With r²SCAN, we obtain for monoclinic Sr<sub>3</sub>Li<sub>4</sub>Si<sub>2</sub>N<sub>6</sub> (space group C2/m) a cell volume per atom of 12 Å3/atom.
Calculations on tetragonal CuPdVO<sub>6</sub> (copper palladium vanadium oxide) (space group P-42<sub>1</sub>m) with r²SCANh yield a site magnetic moment (max.) of 1.03 Bohr magnetons, a spontaneous magnetization of 0.00 T and a FM stabilisation energy against the most favourable competing order of -52 meV per magnetic atom.
Calculations on orthorhombic V<sub>8</sub>TlSe<sub>14</sub>S<sub>2</sub> (space group Pmm2) with r²SCAN yield a ΔE<sub>f</sub> of -0.9 eV atom⁻¹.
Calculations on TlInS2 (space group P212121) with r²SCAN+rVV10 yield a shear modulus of 12 GPa and a Young's modulus of 31 GPa.
With r²SCAN+rVV10, we obtain for the (2 1 1) surface of pyrite-type platinum diantimonide (space group Pa-3) a surface energy σ of 1.4 J m⁻².
With HSE06+D3, we obtain for orthorhombic W<sub>3</sub>Se<sub>4</sub>S<sub>2</sub> (space group Cmcm) a ΔE<sub>f</sub> of -0.7 eV atom⁻¹.
With r²SCAN, we obtain for the (10-1) surface of SrRu2O4 (space group P21/m) a surface energy σ of 1.1 J m⁻².
As measured, BaAl2O4 (P6322) has a volume of 14.88 Å³/atom (diffraction). Calculations on orthorhombic BaAl<sub>2</sub>O<sub>4</sub> (barium aluminum oxide) (space group P2<sub>1</sub>2<sub>1</sub>2<sub>1</sub>) with r²SCAN yield a cell volume per atom of 15 Å3/atom.